compound; symmetry; system; method; remark; result; expt.
UMn2Ge2; I4/mmm, #139; +3.6% biaxial strain parallel to (001); DFT-r2SCAN; doubtful; V/N 20 Å3/atom; unstrained UMn2Ge2 (I4/mmm): volume 17.12 Å³/atom (diffraction)
TaW2Pb; Ama2, #40; -; WC; -; electronic density of states near the Fermi level (within about 0.2 eV) 0.495 states/eV per atom; -
C20H28Br2O4; P21/c, #14; under an applied pressure of 2 GPa; optB88-vdW; doubtful; orientationally averaged effective hole mass (harmonic average) 3.671 m_0; -
W4SeTe7; Pm, #6; -; r²SCAN+rVV10; -; mean distance between the tungsten site and the 6 closest atoms 2.703 angstrom; -
SrPbCu4O6; C2/m, #12; [100] axis strained uniaxially by -3%; DFT-r2SCAN; -; theoretical energy band gap 0.0 eV; -
Ta2W2Co; I4/mmm, #139; -; r²SCAN+rVV10; not the ground state; "electronic density of states near the Fermi level (within about 0.2 eV) 0.471 states/eV per atom; spin polarization around the Fermi energy 45.25 %; largest local spin magnetic moment μ_spin 1.677 Bohr magnetons"; -
Nb4O5; P42/nmc; -; DFT-PBEsol; -; V/N 12 Å3/atom; volume 11.83 Å³/atom (diffraction)
Hg2Tl4SeTe; P2/m; -; DFT-HSE06; -; theoretical energy band gap 0.0 eV; -
Si2HCl5; P21/c, #14; [001] axis strained uniaxially by +3.6%; MS-PBEl; -; theoretical energy band gap 5.5 eV; -
calcite-type YbBO3; -; -; DFT-HSE06; 4f levels left out; "theoretical E_g^dir 7.516 eV; median photon energy of the optical transitions 13.27 eV"; -
CaB2F8; P-3m1, #164; -0.8% biaxial strain parallel to (0001); rev-vdW-DF2; -; conduction-band effective mass 0.73 m_0; -
SnPt2Se6; C2/m; -; r²SCAN+rVV10; -; conduction-band effective mass 0.42 m_0; -
TaNbO5; Pmc21, #26; -; DFT-r2SCAN; -; theoretical E_g^dir 3.177 eV; -
Sn3As4; P-43m, #215; under an applied pressure of 3 GPa; GW (G0W0@PBEsol); -; theoretical energy band gap 0.8 eV; -
MgZnSe2; P3m1, #156; [0001] axis strained uniaxially by +3%; DFT-r2SCAN; -; theoretical E_g^dir 2.131 eV; -
TcCl6; P-31m, #162; -; BEEF-vdW; -; theoretical energy band gap 0.0 eV; -
Hg4Se3S; P-1; -; PET-MAD-S 1.6+D3(BJ) (machine-learned potential); -; bulk modulus 22 GPa; -
Ti4CoHg3; P4/mmm, #123; -; DFT-PBEsol; "doubtful: it relaxed to a cell whose proportions differ from the given one's by over 8%; without LO-TO splitting"; highest phonon wavenumber at q = 0 (without LO–TO splitting) 245 cm⁻¹; -
BaMgPb; P4/nmm; -; PET-OMat-S (machine-learned potential); -; "elastic stiffness coefficient c44 13.18 GPa; VRH Poisson's ratio 0.226; longitudinal wave velocity of the polycrystalline aggregate 2.857 km/s; S-wave velocity of the polycrystalline material 1.700 km/s; Θ_D (elastic) 171.3 K"; -
AgCuHgSiSe4; I-4, #82; -; PET-OMAD-S (machine-learned potential); -; formation energy -0.3 eV per atom; -
Mo3Pt2NiSi3; P3m1, #156; -; DFT (LDA); -; formation energy 0.0 eV per atom; -
Au2CdSiSe4; Pmn21; -; DFT (LDA); doubtful; orientationally averaged effective hole mass (harmonic average) 0.605 m_0; -
NbWCr4; Pmma, #51; -; PET-OMat-S (machine-learned potential); -; "G_VRH 57.70 GPa; Hill-averaged Young's modulus 159.7 GPa; VRH Poisson's ratio 0.384; longitudinal wave velocity of the polycrystalline aggregate 5.553 km/s; S-wave velocity of the polycrystalline material 2.413 km/s; Θ_D (elastic) 340.5 K"; -
AlIn2N2P; Imm2, #44; -; SevenNet-l3i5 (machine-learned potential); without LO-TO splitting; highest phonon wavenumber at q = 0 (without LO–TO splitting) 597 cm⁻¹; -